DFT (PBEsol) predicts that monoclinic IrBiO₄ (P2₁/c) has a mean atomic volume of 12.5 Å^3/atom.
GFN1-xTB (tight binding) predicts that tetragonal B₄P₃As (I4̄2m) has a mean atomic volume of 12.2 Å^3/atom.
DFT (r2SCAN) gives tetragonal Cs₂AgAuBr₆ (I4/mmm) a mean atomic volume of 34.4 Å^3/atom.
DFT (PBEsol) predicts that tetragonal CdSnTe₂ (P4/mmm) has a mean atomic volume of 28.9 Å^3/atom.
PET-OMat-S (machine-learned potential) gives NbO-type WN a mean atomic volume of 11.7 Å^3/atom. When WN (P-6m2) is measured, the volume is 10.23 Å³/atom (diffraction).
DFT (r2SCAN) gives tetragonal CaAuPb₂ (P4/nmm) a mean atomic volume of 26.5 Å^3/atom.
MACE-MPA-0 (machine-learned potential) gives monoclinic ScNi₈P₂ (C2/m) a mean atomic volume of 11.9 Å^3/atom.
r2SCAN+rVV10+SOC gives SnPb3Se2Te2 (Fmm2) a mean atomic volume of 31.6 Å^3/atom.